Compound & Space group & System & Method & Result & measured \\
\hline
pyrochlore Y2Hf2O7 & - & - & PBEsol & volume 13 Å³/atom & - \\
YPdAg4 & R3m & - & PBEsol & density of states within about 0.2 eV of the Fermi level 0.532 states/eV per atom; shear modulus (Hill average) 41.34 GPa; Young's modulus (Hill average) 110.7 GPa; elastic constant C11 174.2 GPa; elastic constant C12 92.91 GPa; elastic constant C13 79.07 GPa & - \\
BeCdPb2P4 & I-4 & - & TASK & hole mass (harmonic mean over directions) 0.110 m_e & - \\
Fe5W3 & R32 & - & r2SCAN+rVV10 & volume 13 Å³/atom & - \\
Mg3PCl3 & Pm-3m & - & LDA & energy of formation -1.6 eV/atom & - \\
ordered CuGa0.5Al0.5Te2 & I-42m & on the lattice of Cu2InAlTe4 & LDA & calculated band gap 0.0 eV & CuGa0.5Al0.5Te2 (alloy, I-42d): band gap 1.45 eV (nanostructure) \\
Hg3NI3 & Pm & - & r2SCAN+rVV10 & volume 31 Å³/atom & - \\
Nb10CoIr & C2/m & - & PBEsol & energy of formation -0.1 eV/atom & - \\